PBEsol predicts that Cd3Mg3S2Se4 (P-3m1) has an E_form of -0.9 eV per atom.
LDA predicts that Sm6Zn2CuAl3 (Cmmm) has a total magnetic moment per atom of 3.0 μ_B/atom.
WC gives Ti2CO (P-3m1) (at the lattice parameters of Ti2CN) a mean density of states in a window of roughly ±0.4 eV centred on EF of 0.488 states/eV per atom.
HSE06 gives K2PbZrTe4 (P2/m) (remark: doubtful) an electron effective mass m* of 0.50 mₑ.
PET-MAD-S 1.6 (machine-learned potential) predicts that hexagonal GaN (uniaxial [1-100] strain of -2.4%) has an E_strain of 6.122 meV atom⁻¹ and a uniaxial stress (tension positive) of -7.093 GPa.
HSE06 predicts that Ag2Cu4AsPS8 (Pm) has a calculated band gap of 1.8 eV.
DSH gives K2CdSnS4 (I-42m) a calculated smallest direct gap of 4.062 eV.
r2SCAN gives ScIn2BN4 (C2/m) a V/N of 11 Å³/atom.
OFR2 gives KNa2P (R3m) an E_form of -0.3 eV per atom.
WC gives Pd2AgZn (Fm-3m) (under an applied pressure of 16 GPa) a V/N of 14 Å³/atom.
revTPSS predicts that IrPd (P-6m2) has a mean density of states in a window of roughly ±0.2 eV centred on EF of 1.748 states/eV per atom and a ⟨vF⟩ of 2.904 10⁵ m/s.
PBEsol gives Ru3Ga (I4/mmm) an E_form of 0.0 eV per atom.
WC predicts that NbTiMo2 (Imm2) has a mean density of states in a window of roughly ±0.2 eV centred on EF of 0.882 states/eV per atom and a ⟨vF⟩ of 4.168 10⁵ m/s.
r2SCAN gives Zn3S2Se (Imm2) (remark: without LO-TO splitting) a highest optical phonon frequency at Γ of 325 cm-1.
vdW-DF3-opt1 predicts that 1T-TaS2 (P-3m1) has a mean density of states in a window of roughly ±0.2 eV centred on EF of 0.490 states/eV per atom and a ⟨vF⟩ of 5.350 10⁵ m/s.
PET-OMat-S (machine-learned potential) gives Sr2ZnAlIn2 (P1) a max. Γ phonon freq. (computed cell) of 223.7 cm-1.
r²SCAN+D3(BJ)-ATM gives Ga5N2As3 (R3m) (under an applied pressure of 9 GPa) a V/N of 16 Å³/atom.
MACE-MPA-0 (machine-learned potential) predicts that Au7Si (Fm-3m) has a bulk modulus B of 127 GPa.
As measured, unstrained CdO (rocksalt, Fm-3m) has a highest zone-centre phonon of 262 cm⁻¹ (infrared measurements). PBEsol gives CdO (Fm-3m) (biaxial ε∥ = -0.8%, (001) plane) (remark: without LO-TO splitting) a highest optical phonon frequency at Γ of 280 cm-1.
HSE06 gives Hf2CuIn (P4/mmm) a mean density of states in a window of roughly ±0.2 eV centred on EF of 0.452 states/eV per atom, a ⟨vF⟩ of 3.104 10⁵ m/s, a Voigt–Reuss–Hill shear modulus of 34.87 GPa, a VRH Young's modulus of 95.00 GPa, a C11 of 150.3 GPa and a C12 of 83.27 GPa.
As measured, unstrained PbTe (rock salt, Fm-3m) has a highest zone-centre phonon of 18 cm⁻¹ (5 K, optical spectroscopy). HSE06 gives rock-salt PbTe (Fm-3m) (uniaxial [111] strain of +1.2%) (remark: without LO-TO splitting) a highest optical phonon frequency at Γ of 22 cm-1.
HSE06+D3(BJ) gives TiPt2S2Se4 (Cm) a calculated band gap of 1.0 eV.
rVV10 gives ThSe2Cl2 (C2/m) a V/N of 30 Å³/atom.
BLYP gives Lu2Hf2O7 (C2/m) an orientationally averaged effective hole mass (harmonic average) of 1.691 mₑ.
PBEsol predicts that ordered CdS0.5Se0.25Te0.25 (Cm) has an E_form of -0.5 eV per atom.
TM gives V4Mo3 (R-3m) a mean density of states in a window of roughly ±0.2 eV centred on EF of 0.906 states/eV per atom.
HSE06 predicts that LaRu2RhB2 (Cmmm) has a calculated band gap of 0.0 eV.
HSE06+BSE gives ScGe2TaO6 (Amm2) a BSE refractive index at 589 nm of 2.376.
HSE06 predicts that Ti2GaC (R3m) has a lowest zone-centre optic mode frequency (negative when imaginary) of 118.1 cm-1.
BLYP predicts that La2Ag (I4/mmm) has an E_form of -0.2 eV per atom.
PBEsol predicts that ZnSiSb2 (I-42d) has an orientationally averaged effective hole mass (harmonic average) of 0.088 mₑ, a Voigt–Reuss–Hill shear modulus of 32.12 GPa, a VRH Young's modulus of 81.05 GPa, a C11 of 86.61 GPa, a C12 of 41.35 GPa and a C13 of 42.26 GPa.
r2SCAN predicts that LuB6 (Pm-3m) has a lowest zone-centre optic mode frequency (negative when imaginary) of 71.94 cm-1.